IrPt$_{3}$Si$_{4}$ [No. 6]; r2SCAN; formation energy: -0.7 eV/atom
LiCoPO4 [I-4], (100) surface, 11.9 Å film; PBEsol (remark: doubtful); calculated band gap: 0.3 eV [experimental value: bulk LiCoPO4 (Pnma): optical gap 4.6 eV (powder, main absorption edge in diffuse reflectance)]
(10$\bar{1}$0) Pb$_{6}$SeTe$_{5}$ surface [No. 164], 7.8 Å slab; HSE06@PBE; calculated smallest direct gap: 1.142 eV
(110) rocksalt PbSe surface [No. 225], 10.8 Å slab; revPBE (remark: doubtful: it includes the strain energy of another functional's geometry); surface energy: 0.4 J/m2
AgP$_{2}$SbSe$_{6}$ [No. 5], two-dimensional crystal, 1 monolayer; r2SCAN+D3(BJ); calculated smallest direct gap: 1.782 eV
(100) ZrSnTe surface [No. 129], 10.3 Å slab; MACE-MPA-0 (machine-learned potential); surface energy: 0.8 J/m2
TiGeO4 [Cmmm], (010) surface, 12.9 Å film; PBEsol; electron affinity: 6.4 eV
ordered MoTe$_{1.5}$S$_{0.5}$ [No. 8], two-dimensional crystal, 1 monolayer; LDA (remark: doubtful); electron affinity: 3.9 eV